1. tetragonal Al2AgCuSc4 (P4/mmm), +2% biaxial strain in the (001) plane, other dimensions held: LDA electronic density of states near the Fermi level (within about 0.2 eV) 0.865 states/eV per atom, energy difference ΔE with respect to the unstrained lattice 8.202 meV per atom, average in-plane stress (tensile positive) 3.620 GPa
2. monoclinic AlBAs2 (C2/m), on the lattice of AlBSb2: r2SCAN+rVV10 electronic density of states near the Fermi level (within about 0.2 eV) 0.392 states/eV per atom
3. trigonal TiS2 (P-3m1), +1.5% biaxial strain in the (0001) plane: PBEsol (remark: doubtful) electronic density of states near the Fermi level (within about 0.2 eV) 0.169 states/eV per atom
4. B1 ZrN: LDA electronic density of states near the Fermi level (within about 0.2 eV) 0.321 states/eV per atom, Fermi-surface average of vF 10.51 10⁵ m/s, isotropic shear modulus μ (Hill approximation) 168.3 GPa, polycrystalline Young's modulus (Hill) 421.4 GPa, elastic tensor component C11 623.1 GPa, elastic tensor component C12 113.9 GPa; vs observed: shear modulus 160 GPa, Young's modulus 510 GPa (fcc), C11 471 GPa (295 K, neutron scattering), C12 88 GPa (rock salt)
5. monoclinic Al2CoRu (P21), +3% biaxial strain in the (100) plane: r²SCAN electronic density of states near the Fermi level (within about 0.2 eV) 0.671 states/eV per atom
6. tetragonal ordered Ti0.5Zr0.5N (P4/mmm): vdW-DF-C09 electronic density of states near the Fermi level (within about 0.2 eV) 0.417 states/eV per atom, Fermi-surface average of vF 7.338 10⁵ m/s
7. tetragonal PbPdAg2O4 (I-4m2), at 1.5 GPa: r²SCAN electronic density of states near the Fermi level (within about 0.2 eV) 0.408 states/eV per atom
8. rhombohedral GaLiTe2 (R-3m): PBE electronic density of states near the Fermi level (within about 0.2 eV) 0.383 states/eV per atom, Fermi-surface average of vF 4.415 10⁵ m/s
9. hexagonal CrNbGe (P-62m): r2SCAN+rVV10 electronic density of states near the Fermi level (within about 0.2 eV) 0.539 states/eV per atom
10. rhombohedral NbTa2Hf2C5 (R-3m), +1% biaxial strain in the (0001) plane: rSCAN electronic density of states near the Fermi level (within about 0.2 eV) 0.240 states/eV per atom
11. hexagonal VBiS4 (P-6m2), -1.2% uniaxial strain along [1-100]: LDA electronic density of states near the Fermi level (within about 0.2 eV) 0.721 states/eV per atom, spin polarization P close to the Fermi level -28.11 %, maximum atom-resolved spin moment 0.755 μ_B
12. monoclinic Ni3CoGe2Si2 (Pm): AM05 electronic density of states near the Fermi level (within about 0.2 eV) 0.283 states/eV per atom